DFT results

- rhombohedral AlGaSb<sub>2</sub> (R3m): HSEsol (remark: without LO-TO splitting) top optical phonon 329 cm-1
- monoclinic IrLa<sub>2</sub>NaO<sub>6</sub> (P2<sub>1</sub>/c): r2SCAN shear modulus 50 GPa, Young's modulus 132 GPa
- tetragonal Ca<sub>4</sub>SbAsO (I4mm): rev-vdW-DF2 theoretical band gap 1.11 eV
- tetragonal SnHgNa<sub>2</sub>S<sub>4</sub> (I-4): r2SCAN theoretical band gap 2.02 eV
- rhombohedral Bi<sub>2</sub>GeTe<sub>4</sub> (R-3m): optB86b-vdW density 7.34 g/cm³, energy above competing phases 4 meV/atom; vs experimental value: density 7.512 g/cm³ (trigonal, calculated from X-ray cell)
- PtGe2 (Pnnm): PBEsol volume 17.4 Å³/atom; vs experimental value: volume 17.39 Å³/atom (diffraction)
- tetragonal W<sub>8</sub>Ta (301) surface (I4/mmm): r2SCAN+rVV10 surface energy 3.86 J/m2
- orthorhombic Ru<sub>2</sub>CaSiC (Cmcm): r2SCAN bulk modulus 168 GPa
- monoclinic Na<sub>2</sub>ErCO<sub>7</sub>P (P2<sub>1</sub>/m): PBE0 (remark: without LO-TO splitting) top optical phonon 1674 cm-1
- orthorhombic Sn<sub>2</sub>NiCa (Cmcm): r2SCAN volume 22.9 Å³/atom
- CuMgGaTe3 (C2221): r2SCAN+rVV10 energy of formation -0.53 eV/atom
- Ta3N5 (Cmcm): Boltzmann equation in the hybrid HSE06 share of the lattice thermal conductivity that is tunnelling between modes at 300 K by the Boltzmann equation in HSE06 3.00 %, ratio of the best direction's lattice thermal conductivity to the worst's at 300 K by the Boltzmann equation in HSE06 1.53, lattice thermal conductivity in HSE06 at 300 K in the worst direction 11.7 W/(m K), mean width of the phonons, as a share of their frequency, at 300 K by the Boltzmann equation in HSE06 1.80 %, mean lattice thermal conductivity at 300 K by the Boltzmann equation in HSE06 14.78 W/(m K)
- orthorhombic calcium hafnate: r2SCANh electronic permittivity 3.91, lowest optical vibration at Γ 87 cm⁻¹, highest vibration at Γ, with the longitudinal shift 803 cm⁻¹
- triclinic WInO<sub>4</sub> (P-1): r2SCAN shear modulus 77 GPa, Young's modulus 204 GPa
- monoclinic Cs<sub>3</sub>NdP<sub>2</sub>O<sub>8</sub> (P2<sub>1</sub>/m): r2SCAN volume 17.1 Å³/atom
- chalcopyrite BeSiAs<sub>2</sub> (I-42d): a calculation of effective masses (r2SCAN on HSE06's structure, without spin-orbit coupling) electron mass in the lightest direction 0.30 mₑ, electron mass in the heaviest direction 0.37 mₑ, density-of-states mass of the electrons 1.03 mₑ, electrons' distance to the next band at their edge 0.23 eV, electrons' least distance to the next band, among the states near their edge 0.00 eV, distance from the electrons' edge to the other spin's 0.00 eV